First-principles data

DFT (PBE) predicts that the (001) wolframite-type manganese molybdate surface (d_slab = 5.0 Å) (remark: not the ground state) has a largest spin moment on one atom of 3.784 μB.

vdW-DF-C09 predicts that In4As3P in P-42m, No. 111 (+1.6% biaxial strain in the (001) plane) (remark: doubtful: the k-points may have missed a band edge, or a crossing of bands) has a calculated gap between filled and empty levels of 0.049 eV.

r2SCAN meta-GGA predicts that the (11-20) MnFeNi surface in P3m1, No. 156 (d_slab = 3.6 Å) has a density of states within about 0.2 eV of the Fermi level of 0.613 states/eV per atom, a spin polarisation near the Fermi level of -45.14 % and a largest spin moment on one atom of 3.795 μB.

DFT (PBEsol) gives the (010) TiW surface in Cmmm, No. 65 (d_slab = 13.7 Å) a density of states within about 0.2 eV of the Fermi level of 1.490 states/eV per atom.

DFT (PBE) gives a neutral vacancy on the Sn sublattice (site 4 of 4) in Sn4Ge2SeTe5 in P3m1, No. 156 (36-atom host supercell) a mean outward shift of the defect site's first shell of neighbours of 0.041 Å and a largest shift of a host atom of 0.160 Å.

DFT-LDA gives V2MnFe in P4/mmm a calculated band gap of 0.00 eV.

DFT (PBE) gives Mn3CuAu2Sn2 in Amm2, No. 38 a formation energy of 0.13 eV/atom.

HSE06@PBE predicts that a sheet of H2CdO2 in P-3m1 (3 layers) has an ionization energy of 5.58 eV.

SCAN gives a free-standing 2D crystal of MnBi2Te4 in R-3m, No. 166 (2 ML) a calculated band gap of 0.53 eV. When MnBi2Te4 (R-3m) is measured, the band gap is 0.06 eV (film, 2 layers, 7 eV laser ARPES).

DFT (PBE) predicts that L12-ordered CuPt3 has a formation energy of -0.12 eV/atom.

SevenNet-l3i5 (machine-learned potential) gives a neutral Ni vacancy (site 2 of 3) in PtNi3Si4 in Pm (32-atom cell, from the pure elements) a formation energy of 1.44 eV.

DFT (PBEsol) predicts that the (100) YSc2InN4 surface in I-4m2, No. 119 (d_slab = 9.3 Å) has a surface energy of 1.05 J/m2.

HSE06@PBE predicts that the (100) rutile tin dioxide surface in P4_2/mnm, No. 136 (d_slab = 11.9 Å) has a calculated band gap of 2.98 eV. As measured, bulk SnO2 (rutile, P42/mnm) has a band gap of 3.62 eV (298 K).

DFT (PBEsol) gives a substitutional Sb impurity at the P site (site 1 of 2) in Al5P4As in I-4m2, No. 119 (sublattice concentration 1/12) a lattice constant a of 3.932 Å, a lattice constant c of 27.79 Å, a mean distance from the doped site to its 4 nearest neighbours of 2.591 Å and a change in volume per atom of 2.342 %.

DFT-LDA predicts that a neutral C interstitial defect in rock-salt hafnium nitride (32-atom host supercell) has a largest shift of a host atom of 1.393 Å.

r2SCAN meta-GGA predicts that tin carbide in P3m1, No. 156 has a density of states within about 0.2 eV of the Fermi level of 0.063 states/eV per atom.

revPBE gives a neutral vacancy on the Ge sublattice in a sheet of GeSSe (48-atom supercell, referenced to the pure elements) (remark: doubtful: it includes the strain energy of another functional's geometry) a formation energy of 1.48 eV.

DFT (PBE) gives SnSiO4 in C222_1, No. 20 a density of 3.333 g/cm³, a mean distance to the nearest neighbour of 1.692 Å, a lattice constant a of 7.442 Å, a lattice constant b of 7.450 Å, a lattice constant c of 7.577 Å and a mean distance from Sn to its 4 nearest neighbours of 1.955 Å.

EAM (force field) predicts that the (100) surface of eta2-AlCu in C2/m (15.7 Å film) has a surface energy of 1.60 J/m2.

r2SCAN meta-GGA gives the (010) iridium ditelluride surface in C2/m, No. 12 (d_slab = 6.0 Å) a density of states within about 0.2 eV of the Fermi level of 0.548 states/eV per atom.

HSE06 hybrid DFT predicts that the (100) silver copper sulfide surface in Cmcm, No. 63 (d_slab = 7.8 Å) has an ionization energy of 6.31 eV.

r2SCAN meta-GGA predicts that a substitutional Co impurity at the Pt site in L12 YPt3 in Pm-3m, No. 221 (sublattice concentration 1/24) (remark: doubtful: it includes the strain energy of another functional's geometry) has a substitution energy of 1.98 eV.

DFT (PBE) predicts that the (100) B2AlN3 surface in I-4m2, No. 119 (d_slab = 6.8 Å) has a mean distance to the nearest neighbour of 1.597 Å, a distance between the film's outermost nuclei of 5.610 Å and a shortest distance between two atoms of 1.504 Å.

DFT (PBEsol) predicts that the (11-20) PbCdS2 surface in R-3m, No. 166 (d_slab = 8.0 Å) has an electron affinity of 3.60 eV.